Computed values

With HSE06@PBE, we obtain for the (001) surface of rock-salt CsCl in Fm-3m (3.4 Å film) an electron affinity of 1.0 eV.

With DFT (PBE), we obtain for a neutral Sr vacancy in Sr2TiO4 in Fmmm (under -2% of biaxial strain in the (110) plane (on the ordered crystal's own axes), 35-atom cell) a mean outward shift of the defect site's first shell of neighbours of 0.124 Å and a largest shift of a host atom of 0.241 Å.

When GaP (P63mc) is measured, the band gap is 2.19 eV (nanostructure, film, 10 K, photoluminescence excitation). Calculations on wurtzite GaP (10-10) (6.7 Å film) with HSE06@PBE yield a theoretical band gap of 2.3 eV.

With PBE0@PBE, we obtain for MgCdZnTe3 (11-20) in P3m1 (9.1 Å film) a theoretical smallest direct gap of 3.203 eV.

Measurements on Si3N4 (amorphous) find a static permittivity of 7.5 (298 K). With DFT (PBEsol), we obtain for willemite-II Si3N4 a static permittivity of 10.

With DFT (PBE), we obtain for the Se_S defect in MnS in R-3m (1 in 14) (remark: doubtful: it includes the strain energy of another functional's geometry) a substitution energy of 0.5 eV.

Calculations on KIn4 (100) in I4/mmm (7.4 Å film) with DFT-LDA yield a density of states within about 0.2 eV of the Fermi level of 0.622 states/eV per atom.

Experiment gives bulk GeBi2Te4 (R-3m) a band gap of 0.23 eV. With HSE06 hybrid DFT, we obtain for an atomically thin sheet of GeBi2Te4 in R-3m (2 layers) a theoretical band gap of 1.0 eV.

As measured, GaN (P63mc) has an ionisation energy of 7.5 eV (p-type; sum of electron affinity and band gap). With DFT (PBE), we obtain for zinc-blende GaN (110) (11.3 Å film) an ionization potential of 5.7 eV.

Measurements on ZnO (P63mc) find a volume of 11.90 Å³/atom (298 K, diffraction). Calculations on ZnO in F-43m with WC yield a volume of 12 Å³ per atom.

With DFT (PBEsol), we obtain for rock-salt LaSe (110) (17.0 Å film) a work function of 2.5 eV.

Calculations on Gd2O2Se (10-11) in P-3m1 (6.0 Å film) with DFT (PBEsol) yield a net moment of 2.8 μB per atom.

With DFT-LDA, we obtain for WMoB4 in R3m a density of states within about 0.4 eV of the Fermi level of 0.281 states/eV per atom.

With optB88-vdW, we obtain for a neutral Fe vacancy in FePI in Pmn21 (24-atom cell, from the pure elements) (remark: doubtful: it includes the strain energy of another functional's geometry) a defect formation energy of 1.6 eV.

With MACE-MPA-0 (machine-learned potential), we obtain for the Ru_Nb (q = 0) defect in TiNbRu4Al2 in R-3m (32-atom cell, from the pure elements) a defect formation energy of 2.0 eV.

Calculations on the (0001) surface of ilmenite TiFeO3 in R-3 (9.2 Å film) with HSEsol (remark: doubtful: this k-mesh is coarse for a metal) yield an ionization potential of 4.7 eV.

Calculations on LiBiO3 in R-3 with MACE-MPA-0 (machine-learned potential) yield a volume of 13 Å³ per atom.

With DFT-LDA, we obtain for an atomically thin sheet of WMoTe4 in Pmn2_1 (1 layer) a work function of 4.7 eV.

Calculations on trirutile CoTa2O6 (001) (18.0 Å film) with DFT (PBEsol) yield a largest spin moment on one atom of 2.544 μB.

With DFT (PBE), we obtain for the Va_O (q = 0) defect (site 5 of 6) in Ba2SrTi3O9 in Pmm2 (30-atom cell) a mean outward shift of the defect site's first shell of neighbours of 0.108 Å and a largest shift of a host atom of 0.123 Å.

Calculations on SnGe2N4 (010) in P2_1/m (8.0 Å film) with DFT (PBEsol) yield an ionization potential of 5.8 eV.

Calculations on tetragonal WSi2 in I4/mmm with DFT (PBE) yield a density of states within about 0.4 eV of the Fermi level of 0.138 states/eV per atom.

Calculations on a sheet of HfSn2S4Se2 in Cm (1 layer) with PBE+D3(BJ) yield a mean distance to the nearest neighbour of 2.591 Å, a height between the outermost atoms of 3.210 Å, a lattice constant a of 3.694 Å and a lattice constant b of 19.32 Å.

Calculations on an atomically thin sheet of Cu2WS2Se2 in Cmm2 (1 layer) with PBE+D3(BJ) yield a cleavage energy of 0.4 J/m².